DFT results

Compound & Space group & System & Method & Remark & Result & experiment \\
\hline
Ce2CoZrO6 & Fm-3m & - & MACE-MPA-0 (machine-learned potential) & without LO-TO splitting & highest zone-center phonon 748 cm⁻¹ & - \\
W4SeTe7 & P3m1 & - & rev-vdW-DF2 & - & volume 24.8 Å³ per atom & - \\
MnFe2Pt2Ni7 & Pmmm & - & MACE-MPA-0 (machine-learned potential) & - & shear modulus (Hill average) 102.3 GPa; Young's modulus (Hill average) 263.7 GPa; Poisson's ratio (Hill average) 0.289; longitudinal speed of sound in a polycrystal 5.604 km/s; transverse speed of sound in a polycrystal 3.054 km/s; elastic Debye temperature 440.5 K & - \\
PbVCrO4 & Pnma & - & PBE+U & - & volume 12.0 Å³ per atom & - \\
BiSbSe2Te & - & atomically thin sheet, +2% biaxial strain in its plane & SCAN & - & electron affinity 5.13 eV & - \\
titanium orthosilicate (TiSiO4) & Cmmm & - & GW (G0W0 from PBE) & - & calculated band gap 2.87 eV & - \\
Cs2PbO3 & Cmcm & - & GGA-PBEsol & - & calculated band gap 1.60 eV & - \\
rock salt cadmium telluride & - & - & GGA-PBEsol & - & volume 27.1 Å³ per atom & CdTe (F-43m): volume 34.01 Å³/atom (diffraction) \\
CdZnO2 & R3m & +1% biaxial strain in the (0001) plane & PBEsol+U & doubtful: the gap is so narrow that the bands may be crossed or inverted & calculated smallest direct gap 0.096 eV & - \\
4H-germanium & P63/mmc & +3% biaxial strain in the (0001) plane & Tersoff (force field) & - & energy relative to the unstrained cell 21.97 meV/atom; mean in-plane stress, positive in tension 4.915 GPa & - \\
C14 Laves phase TiFe2 & P63/mmc & +2% uniaxial strain along [11-20] & GGA-PBEsol & - & density of states within about 0.4 eV of the Fermi level 1.310 states/eV per atom; spin polarisation near the Fermi level -10.70 %; largest spin moment on one atom 1.012 μB; energy relative to the unstrained cell 3.183 meV/atom; uniaxial stress, positive in tension 4.454 GPa & TiFe2 (P63/mmc): ordered moment 1.4 μB (for Fe, the largest, on the 6h site, at 4 K) \\
SnGeO4 & Cmmm & +3% biaxial strain in the (001) plane & SevenNet-l3i5 (machine-learned potential) & - & lowest optical phonon at the zone centre (negative if imaginary) 141.4 cm⁻¹ & - \\
Ag3In3Bi2 & Pmm2 & at 4 GPa & GGA-PBEsol & - & density of states within about 0.2 eV of the Fermi level 0.413 states/eV per atom & - \\
HfNbV2Se8 & P2/m & - & LDA & - & volume 20.0 Å³ per atom & - \\
GeSi2N4 & Cc & -2.4% uniaxial strain along [010] & GGA-PBE & - & volume 10.2 Å³ per atom & - \\
TiO2 & Fd-3m & - & GGA-PBE & - & energy relative to the P3121 structure -2.10 meV/atom & - \\